Calculated properties

| Crystal | Symmetry | Method | K0 [GPa] | observed |
|---|---|---|---|---|
| tetragonal CuHfZr2 | P4/mmm | HSE06 hybrid DFT | 106 | - |
| cubic La3MgO | Pm-3m | r2SCAN meta-GGA | 58 | - |
| rock-salt rubidium hydride | - | r2SCAN meta-GGA | 12 | bulk modulus 10 GPa (powder, high-pressure X-ray diffraction) |
| cubic Al2MnV | F-43m | PET-OMat-S (machine-learned potential) | 145 | - |
| Cd5Se4Te | R3m | PET-OMAD-S (machine-learned potential) | 49 | - |
| trigonal C3HfSn2 | P3m1 | GGA-PBEsol | 142 | - |
| hcp ruthenium | P6_3/mmc | GGA-PBEsol | 350 | bulk modulus 320.8 GPa (298 K, isothermal) |
| TaMo2N3 | R32 | PET-MAD-S 1.6 (machine-learned potential) | 237 | - |
| hexagonal GePd3Si2Ti3 | P-62m | GGA-PBEsol | 176 | - |
| orthorhombic Al3CuNi2 | Imma | r2SCAN meta-GGA | 136 | - |
| triclinic Ga2STe3Zn | P1 | GGA-PBEsol | 37 | - |
| rhombohedral Ga2In2PSb3 | R3m | MACE-MPA-0 (machine-learned potential) | 48 | - |
| tetragonal Al2Pd2TaV | P-4m2 | GGA-PBEsol | 155 | - |
| trigonal KS2Sb | P-3m1 | BEEF-vdW | 38 | - |
| orthorhombic BiCuTe | Pmn2_1 | GGA-PBEsol | 67 | - |
| rhombohedral PbSbSc2 | R-3m | GGA-PBEsol | 65 | - |
| rhombohedral BBrCd2ClO3Rb | R3 | GGA-PBEsol | 23 | - |
| orthorhombic GeSi7 | Amm2 | r2SCAN meta-GGA | 94 | - |
| cubic Be3HgS4 | P-43m | GGA-PBEsol | 86 | - |
| MgZrPdZn | F-43m | GGA-PBEsol | 114 | - |
| rhombohedral Cu5NiSb3Sn3 | R3 | GGA-PBEsol | 97 | - |
| orthorhombic C2RhY | Amm2 | PET-MAD-S 1.6 (machine-learned potential) | 168 | - |
| orthorhombic Ba2O4Pt | Pbam | vdW-DF-cx | 98 | - |
| hexagonal B6Hf2Ti | P6/mmm | GGA-PBEsol | 260 | - |
| orthorhombic Al4Rh3W | Pmmm | HSE06 hybrid DFT | 211 | - |
| ZrCoZn | Imma | r2SCAN meta-GGA | 152 | - |
| orthorhombic MnMo2Pt4V | Cmmm | GGA-PBEsol | 271 | - |
| rhombohedral AgCl6CuInTl | R3 | PET-OMat-S (machine-learned potential) | 14 | - |
| HfW2NbSi4 | Pmm2 | GGA-PBEsol | 191 | - |
| tetragonal C2CsCu | P4/mmm | HSE06 hybrid DFT | 26 | - |
| orthorhombic AgAlCuPt | Pmmm | SevenNet-l3i5 (machine-learned potential) | 153 | - |
| orthorhombic Al4GaP3Se3 | Pmm2 | HSEsol | 61 | - |